Computed values

[r²SCAN+rVV10] AlN: volume per atom = 10 Å³/atom; vs observed: volume 10.43 Å³/atom (diffraction)